Simulation summary

We ran a study of an altermagnet's splitting in HSE06 (with r²SCAN's k-mesh correction) on RbMn₂NTe (I4mm, tetragonal) and found that its average altermagnetic spin splitting (HSE06) is 0.214 eV.
When the strontium technetium germanide SrTcGe (P4/nmm, tetragonal) is calculated with r²SCAN, the volume is 25.1 Å³ per atom.
In experiments on GeTe (rhombohedral, R3m), the bulk modulus is 38.7 GPa (ceramic, 300 K, derived from ultrasonic sound velocities). We ran r²SCAN+rVV10 on cubic germanium monotelluride (Fm3̄m, cubic) and found that its B_0 is 54 GPa.
We ran r²SCAN+rVV10 on Gd2NiSb4 (P-4m2) and found that its volume is 24.9 Å³ per atom.
Experiment gives Sn (grey tin, Fd-3m) a formation enthalpy of -2.09 kJ/mol (298 K, relative to white tin). We ran r²SCAN on β-Sn (I41/amd) and found that its E_f is 0.13 eV atom⁻¹.
We ran r²SCAN on intermetallic LaPt₂Sn₂ (Pmmn, orthorhombic) and found that its E_f is -0.91 eV atom⁻¹.
When the potassium titanium chloride KTiCl₃ (P6₃/mmc, hexagonal) is calculated with r²SCAN, the maximum local magnetic moment is 1.35 Bohr magnetons and the volume magnetization μ_0M is 0.00 T.
We ran r²SCAN+U on the titanium vanadium fluoride TiVF₆ (R3, rhombohedral) and found that its volume is 13.7 Å³ per atom.
When CdFe₂O₄ (cadmium iron oxide) (R3m, rhombohedral) is calculated with r²SCAN, the maximum local magnetic moment is 3.84 Bohr magnetons, the volume magnetization μ_0M is 0.71 T and the min(E_non-FM) − E_FM is -152 meV per magnetic atom.
When Zn₄N₂IBr (Pmc2₁, orthorhombic) is calculated with GGA-PBE, the density ρ is 5.26 g/cm^3 and the cohesive energy of the solid is 2.50 eV atom⁻¹.
When LiGeBO₄ (I4̄, tetragonal) is calculated with HSE, the calculated lowest direct bandgap is 7.06 eV.
We ran r²SCAN on the magnesium aluminum germanide MgAlGe (P4/nmm, tetragonal) and found that its E_f is -0.05 eV atom⁻¹.
We ran r²SCAN on intermetallic YMnIn (Amm2, orthorhombic) and found that its density ρ is 6.03 g/cm^3, its decomposition energy (negative if stable) is 27 meV/atom, its cohesive energy of the solid is 3.64 eV atom⁻¹ and its electronic DOS g(E_F) is 0.33 per eV per atom.
We ran r²SCAN+rVV10 on intermetallic Sr₃Hg₃Bi₄ (I4̄3d, cubic) and found that its E_f is -0.65 eV atom⁻¹.
When CsNiBr₃ (cesium nickel tribromide) (P6₃/mmc, hexagonal) (element: Ni) is calculated with r²SCAN+U+V (U and V by linear response), the highest r2SCAN+U+V on-site magnetic moment is 1.72 Bohr magnetons.
When the lutetium cobalt indium oxide LuCo₂InO₆ (Pmc2₁, orthorhombic) is calculated with r²SCAN, the total magnetic moment per atom is 0.00 μ_B/atom.